Simulation summary

formula  symmetry  case  experiment  method  remark  result
HfCo6Ge6  P6/mmm  uniaxial [11-20] strain of -1%  -  DFT (PBEsol)  -  lattice constant a 4.976 Å; lattice constant c 7.701 Å; density 9.794 g/cm³; mean distance to the nearest neighbour 2.424 Å; shortest distance from Ge to its first shell of neighbours 2.392 Å; longest distance from Ge to its first shell of neighbours 2.616 Å
Rb2Ni3HfF12  R-3m  -  -  PBE+U  -  lattice constant a 7.375 Å; lattice constant c 19.11 Å
ordered InP0.8As0.2  R3m  -  -  DFT (r2SCAN)  -  lattice constant a 4.204 Å; lattice constant c 51.50 Å; density 4.886 g/cm³; mean distance to the nearest neighbour 2.564 Å; shortest distance from As to its first shell of neighbours 2.605 Å; longest distance from As to its first shell of neighbours 2.637 Å
Cu2WS2Se2  -  sheet  -  DFT (PBE)  -  lattice constant a 7.692 Å; lattice constant b 7.978 Å; mean distance to the nearest neighbour 2.303 Å; height between the outermost atoms 2.718 Å; shortest distance from Se to its first shell of neighbours 2.381 Å; longest distance from Se to its first shell of neighbours 2.461 Å
IrCo  Pm  -  -  DFT (PBE)  -  lattice constant a 4.571 Å; lattice constant b 2.667 Å; lattice constant c 6.365 Å; density 16.13 g/cm³; mean distance to the nearest neighbour 2.550 Å; β of the conventional cell 90.33 °
α-SnS  Pnma  -3% biaxial strain in the (100) plane  SnS (Pnma): a = 11.19, b = 3.98, c = 4.33 Å (295 K, synchrotron powder XRD, on the paper's own axes); unstrained SnS (orthorhombic, Pnma): density 5.08 g/cm³  rev-vdW-DF2  -  lattice constant a 11.52 Å; lattice constant b 3.903 Å; lattice constant c 4.188 Å; density 5.320 g/cm³; mean distance to the nearest neighbour 2.653 Å; shortest distance from Sn to its first shell of neighbours 2.653 Å
Li3Hg  Fm-3m  -  a = 6.55 Å (DO_3)  DFT (PBEsol)  doubtful  lattice constant a 6.446 Å; mean distance to the nearest neighbour 2.791 Å
YSc5N6  P-3m1  -1.2% biaxial strain in the (0001) plane  -  DFT (PBEsol)  -  lattice constant a 3.171 Å; lattice constant c 15.81 Å; density 4.797 g/cm³; mean distance to the nearest neighbour 2.248 Å; shortest distance from N to its first shell of neighbours 2.239 Å; longest distance from N to its first shell of neighbours 2.341 Å